Computed values

Nb2Hf2In2N3 in R-3m / r2SCAN / magnetic moment 0.00 μB per atom
TaSi2 in I4/mmm / r2SCAN / volume 14.5 Å³ per atom; vs measured: TaSi2 (P6422): volume 14.47 Å³/atom (diffraction)
SnPbTe2 in P4/nmm / r²SCAN+rVV10 / magnetic moment 0.00 μB per atom
Pt3Zr3Sc2 in P6_3/mcm, H_i / r2SCAN / binding energy of one added H atom 0.72 eV / volume that one added H atom takes up 0.6 Å³ / change of the cell's net moment with one H atom added 0.00 μB
HfO2: polar orthorhombic HfO2 with 1 C and 3 Si added, and 3 Hf removed, structure 2ddf52 / PBEsol / energy from the start -0.83 eV
BiCd2O2(PO4) in Pnma / r2SCAN / formation energy -1.80 eV per atom
Cr2BiAgO8 in I-4 / r²SCAN+rVV10 / volume 12.2 Å³ per atom; vs measured: volume 12.94 Å³/atom (diffraction)
WS2:Nb ([Nb] = 10^18.5 cm⁻³, growth temperature 1100 °C, anion share 0.7) / r²SCAN (remark: an upper limit) / log10 of the compensating charge per cm³ 12
ZnSbO2Br in P4mm, (100) surface / HSE06, with the vacuum from r²SCAN+rVV10 / ionisation energy by HSE06 7.25 eV / electron affinity by HSE06 4.28 eV
Ni Σ5(310) GB + B + Zr / PBE / segregation energy -1.56 eV per solute / embrittling potency -0.585 eV per solute / segregation energy of the least bound solute -1.18 eV
TlNaCs2F6 in Fm-3m / r2SCAN / density-of-states mass of the electrons 0.82 mₑ / electron mass in the lightest direction 0.85 mₑ / electron mass in the heaviest direction 0.85 mₑ / electrons' distance to the next band at their edge 4.71 eV / density-of-states mass of the holes 32.75 mₑ / hole mass in the lightest direction 17.31 mₑ
CdMg4O5 in C2/m / r2SCAN / density 4.75 g/cm³ / energy above competing phases 58 meV/atom / cohesive energy 4.78 eV/atom
(130)-oriented Sn3CuRu2Ta3 surface in Cc / r2SCAN (remark: may be polar) / surface energy 1.96 J/m²
ThZnTeO6 in P312 / r²SCAN+rVV10 / electron effective mass 0.74 electron masses
(111)-oriented Ga2Zr surface in P4/nmm / r2SCAN / work function 4.36 eV
IrTh2N3 in Immm, spin-paired calculation / r²SCAN+rVV10 / volume 14.8 Å³ per atom